DFT results

Within PBEsol+U, cubic perovskite KNiF$_{3}$ (space group Pm$\bar{3}$m, cubic) (-1.2% uniaxial strain along [110]) is found to have a magnetic moment of 0.00 Bohr magnetons per atom. Ta$_{5}$WN$_{3}$ (space group Cm, monoclinic) was studied in MACE-MPA-0 (machine-learned potential), where its frequency of the lowest Γ-point optical mode (negative values denote imaginary frequencies) equals 74.86 cm^-1. V2SnGe (space group Pmmm) was studied in PET-OMat-S (machine-learned potential), where its volume equals 16.4 Å^3/atom. NiCuAl (space group P3m1, trigonal) was studied in GGA-PBEsol, where its volume equals 12.1 Å^3/atom. Within rVV10, NiCu$_{2}$Al (space group F$\bar{4}$3m, cubic) (at 1.5 GPa) is found to have an average DOS within approximately ±0.2 eV of the Fermi level of 0.413 states/eV per atom and an average Fermi velocity of 7.947 10⁵ m/s. Ga$_{4}$NPAs$_{2}$ (space group I$\bar{4}$, tetragonal) (+1% biaxial strain in the (001) plane) was studied in HSE06@PBE, where its calculated band gap equals 1.07 eV. Within revPBE, ordered Ba$_{0.5}$Sr$_{0.5}$ZrO$_{3}$ (space group Imm2, orthorhombic) (-1% biaxial strain in the (010) plane) (remark: doubtful) is found to have a harmonic average of the effective mass of holes over crystal directions of 2.463 m_0. TiVMn$_{2}$B$_{2}$ (space group Fmm2, orthorhombic) (+4.5% shear strain between [010] and [100]) was studied in GGA-PBEsol, where its average DOS within approximately ±0.2 eV of the Fermi level equals 0.848 states/eV per atom, its spin polarization ratio near the Fermi energy equals 8.80 %, its largest on-site spin moment equals 0.319 μB, its E$_{strained}$ − E$_{unstrained}$ equals 14.45 meV atom⁻¹ and its shear stress component equals 10.58 GPa. KO4I (space group F-43m) was studied in GGA-PBE, where its ΔH$_{f}$ equals -0.42 eV per atom. Measurements on KO4I (I41/a) find a formation enthalpy of -467.2 kJ/mol, or -0.807 eV/atom (298 K). Cd2SSe (space group P-4m2) was studied in PET-OMat-S (machine-learned potential), where its volume equals 28.0 Å^3/atom. Within GGA-PBE, Heusler FeCo$_{2}$Ge (space group Fm$\bar{3}$m, cubic) (remark: doubtful) is found to have an average DOS within approximately ±0.2 eV of the Fermi level of 0.803 states/eV per atom and a spin polarization ratio near the Fermi energy of -52.50 %. Within DFT-LDA, BiPbO$_{2}$ (space group P6$_{3}$/mmc, hexagonal) (on the lattice of AuPbO2) is found to have an average DOS within approximately ±0.2 eV of the Fermi level of 0.824 states/eV per atom. Within LAK, Hf$_{3}$ZrCN$_{3}$ (space group Pmm2, orthorhombic) (-2% biaxial strain in the (001) plane) is found to have an average DOS within approximately ±0.2 eV of the Fermi level of 0.257 states/eV per atom. LiFeBiNbO6 (space group Pm) was studied in GGA-PBEsol, where its mean distance between the iron site and the 6 closest atoms equals 2.119 Å. Within SevenNet-l3i5 (machine-learned potential), Au$_{4}$Li (space group R$\bar{3}$m, rhombohedral) (-1.5% biaxial strain in the (0001) plane) is found to have a volume of 17.2 Å^3/atom. Pb$_{3}$SnS$_{2}$Se$_{2}$ (space group Pmmm, orthorhombic) (-1% uniaxial strain along [100]) was studied in GGA-PBE, where its E$_{strained}$ − E$_{unstrained}$ equals 0.527 meV atom⁻¹ and its longitudinal stress in uniaxial tension (+) or compression (−) equals -0.581 GPa. Within HSE06@PBE, OsSbS (space group P2$_{1}$/c, monoclinic) (+4.5% uniaxial strain along [100], other dimensions held) is found to have a calculated band gap of 1.60 eV. Experimentally, unstrained OsSbS (P21/c) has a band gap of 1.2 eV (powder, 300 K, handbook value). Within rigid-ion Morse (force field), alpha-LiAlO$_{2}$ (+0.75% biaxial strain in the (0001) plane) is found to have a volume of 8.0 Å^3/atom. Experiment gives unstrained LiAlO2 (P41212) a volume of 10.43 Å³/atom (345 K, diffraction). Within GGA-PBEsol, ordered Na$_{0.75}$Li$_{0.25}$S (space group P$\bar{3}$m1, trigonal) is found to have a conduction-band effective mass of 0.64 m_0. Within GGA-PBE, Al$_{3}$AsSb$_{2}$ (space group P3m1, trigonal) is found to have a frequency of the lowest Γ-point optical mode (negative values denote imaginary frequencies) of 47.31 cm^-1. Within GGA-PBEsol, a 2D slab of Ga$_{3}$Se$_{2}$S (remark: doubtful) is found to have a harmonic average of the effective mass of holes over crystal directions of 3.075 m_0. Within HSE03, MgCd$_{2}$SSe$_{2}$ (space group Imm2, orthorhombic) (-3.6% biaxial strain in the (001) plane) is found to have a calculated smallest direct gap of 1.901 eV. Within r²SCAN, ordered Si$_{0.625}$Ge$_{0.375}$ (space group P$\bar{4}$3m, cubic) (at 1 GPa) is found to have a frequency of the lowest Γ-point optical mode (negative values denote imaginary frequencies) of 107.1 cm^-1. Within Stillinger-Weber (force field), ordered Hg$_{0.5}$Zn$_{0.5}$S$_{0.5}$Se$_{0.5}$ (space group R3m, rhombohedral) (+2% biaxial strain in the (0001) plane) is found to have a volume of 24.3 Å^3/atom. A 2D slab of Ta$_{2}$NiSe$_{5}$ (+1.5% biaxial strain in its plane) was studied in MACE-MPA-0 (machine-learned potential), where its E$_{strained}$ − E$_{unstrained}$ equals 3.726 meV atom⁻¹ and its avg. in-plane σ$_{2D}$ (tension > 0) equals 1.136 N/m. ordered Mg$_{0.75}$Zn$_{0.25}$Se (space group R$\bar{3}$m, rhombohedral) was studied in mBJ, where its calculated smallest direct gap equals 2.344 eV. A 2D slab of ScSbTe$_{2}$Se was studied in r²SCAN (remark: doubtful), where its E$_{vac}$ − E$_{VBM}$ equals 5.97 eV. TaWS$_{2}$Se$_{2}$ (space group P3m1, trigonal) was studied in rev-vdW-DF2, where its average DOS within approximately ±0.2 eV of the Fermi level equals 0.434 states/eV per atom. KCaCO3F (space group P-6m2) (-1% biaxial strain in the (0001) plane) was studied in GGA-PBE, where its volume equals 14.7 Å^3/atom. Experimentally, unstrained KCaCO3F (P-6m2) has a volume of 14.34 Å³/atom (295 K, diffraction). A sheet of SnPtSe4 (+2.4% uniaxial strain in its plane, at right angles to a shortest lattice vector) was studied in PET-OMAD-S+D3(BJ) (machine-learned potential), where its frequency of the lowest Γ-point optical mode (negative values denote imaginary frequencies) equals 74.48 cm^-1. A 2D slab of Bi$_{2}$Te$_{3}$ was studied in DFT-LDA, where its calculated smallest direct gap equals 1.270 eV. Within r²SCAN, Er (space group P63/mmc) (remark: not the ground state) is found to have an average DOS within approximately ±0.2 eV of the Fermi level of 5.443 states/eV per atom, an average Fermi velocity of 0.585 10⁵ m/s, a spin polarization ratio near the Fermi energy of -82.01 % and a largest on-site spin moment of 3.212 μB. Experimentally, it has an ordered moment of 9 μB (hcp, for Er, neutron diffraction).